## WIr3O8 (space group R-3), +2.4% biaxial strain in the (0001) plane
r²SCAN results
calculated band gap: 0.00 eV

## AlBNP (space group P3m1, trigonal)
r2SCAN+rVV10 results
density of states within about 0.2 eV of the Fermi level: 0.190 states/eV per atom

## ZnPbPAs (space group I212121, orthorhombic)
DFT-LDA results
calculated band gap: 0.00 eV

## Mg4SnSiO8 (space group P2/m, monoclinic), under 12 GPa pressure
GGA-PBE results
electron effective mass: 0.37 m_e

## Al2AsSb (space group R3m)
PBE+D3 results
formation energy: -0.30 eV/atom

## cubic BP
GGA-PBE results
remark: without LO-TO splitting
highest zone-center phonon: 800 cm-1
experimental value: highest zone-centre phonon = 794 cm⁻¹ (zinc blende, 300 K, Raman scattering)

## Fe3Co4Pt5 (space group Pmmm)
GGA-PBE results
density: 14.28 g/cm³
mean distance to the nearest neighbour: 2.618 Å
lattice constant a: 3.738 Å
lattice constant b: 3.797 Å
lattice constant c: 11.29 Å
mean distance from the Pt site to its 12 nearest neighbours: 2.674 Å

## B5NP4 (space group Cm, monoclinic)
GFN1-xTB (tight binding) results
remark: without LO-TO splitting
highest zone-center phonon: 855 cm-1

## BaSi2O5 (space group C2/m)
SevenNet-0+D3(BJ) (machine-learned potential) results
bulk modulus: 136 GPa

## Li4SrN2 (space group I41/amd, tetragonal), ε_biax = -1% in the (001) plane
PBEsol+D3(BJ) results
hole mass (harmonic mean over directions): 3.972 m_e

## L12 Pt3Zn (space group Pm-3m)
PBE+SOC results
density of states within about 0.2 eV of the Fermi level: 0.900 states/eV per atom

## trigonal Te (space group P3221, trigonal)
r²SCAN results
calculated smallest direct gap: 0.524 eV
experimental value: band gap = 0.33 eV (298 K)

## ScInGa2O6 (space group R3, rhombohedral), ε_biax = +0.75% in the (0001) plane
DFT-LDA results
calculated band gap: 2.68 eV

## LuScSi2O7 (space group C2, monoclinic), uniaxially strained by -1.5% along [100]
SevenNet-l3i5 (machine-learned potential) results
volume: 12.2 Å³/atom

## SiGe (space group Cm), at 1 GPa
GFN1-xTB (tight binding) results
volume: 22.8 Å³/atom

## CdGeSi2O7 (space group C2, monoclinic)
SevenNet-0 (machine-learned potential) results
remark: without LO-TO splitting
highest zone-center phonon: 988 cm-1

## AlSb (space group F-43m)
WC results
calculated band gap: 1.13 eV
experimental value: band gap = 1.62 eV (zincblende)

## Ga4PAsSb2 (space group P3m1, trigonal), same cell size and shape as In4PAsSb2
HSE results
remark: doubtful: the step to a band edge, which was taken from another method's bands, may not hold here
calculated band gap: 0.00 eV

## wurtzite-derived ZnSiN2
PET-OMat-S (machine-learned potential) results
volume: 10.6 Å³/atom

## Cs2CdSnCl6 (space group P4/mmm, tetragonal)
GGA-PBE results
formation energy: -1.51 eV/atom

## HfTa3Si2Ge2 (space group Pm, monoclinic), under 3 GPa pressure
DFT-LDA results
calculated band gap: 0.00 eV

## ScInSn (space group F-43m, cubic)
GGA-PBE results
remark: without LO-TO splitting
highest zone-center phonon: 155 cm-1

## Al5NP4 (space group Imm2, orthorhombic)
PBE+D3(BJ) results
hole mass (harmonic mean over directions): 0.443 m_e

## cubic ScN, uniaxially strained by -1.2% along [110]
GGA-PBE results
lowest optical phonon at the zone centre (negative if imaginary): 273.0 cm⁻¹